| compound | space group | system | experimental value | method | remark | result |
|---|---|---|---|---|---|---|
| AlN | - | - | band gap = 6.1 eV (wurtzite, 0 K) | HSEsol | - | calculated bandgap energy 5.5 eV |
| Sn2PbCaO6 | P4/mmm | - | - | DFT (r2SCAN) | - | ΔHf -1.9 eV atom⁻¹ |
| Cr3S4 | - | sheet | - | DFT (LDA) | - | total magnetic moment per atom 1.3 μB per atom |
| Nb4Pb3Ca3S16 | C2/m | - | - | DFT (LDA) | - | calculated bandgap energy 1.3 eV |
| Nb2TaCN2 | C2 | - | - | DFT-PBEsol | - | V/N 11 A^3/atom |
| ordered InP0.25As0.5Sb0.25 | P3m1 | P3m1 configuration, 30% heteroatomic pairs | - | GFN1-xTB (tight binding) | - | V/N 29 A^3/atom |
| SnHfSr2O6 | P4/mmm | - | - | LAK | doubtful: it includes the strain energy of another functional's geometry | ΔHf -3.1 eV atom⁻¹ |
| Pb2CdPdLi4 | R3m | - | - | PET-OMAD-S (machine-learned potential) | - | stiffness matrix element C44 14.09 GPa |
| ordered Sc0.5In0.25Al0.25N | P4/mmm | - | - | PET-OMat-S+D3(BJ) (machine-learned potential) | - | lowest zone-centre optic mode frequency (negative when imaginary) -73.18 cm-1 |
| BaBF4I | F-43m | lattice fixed to that of SrBF4I | - | hybrid DFT (HSE06) | - | calculated minimum direct energy gap 6.368 eV |
| TaWHf2O8 | Cmmm | biaxial ε∥ = -3%, (001) plane | - | SevenNet-l3i5 (machine-learned potential) | - | V/N 12 A^3/atom |
| α-CsCl | Pm-3m | - | volume = 34.84 Å³/atom (diffraction) | DFT-PBE | - | V/N 37 A^3/atom |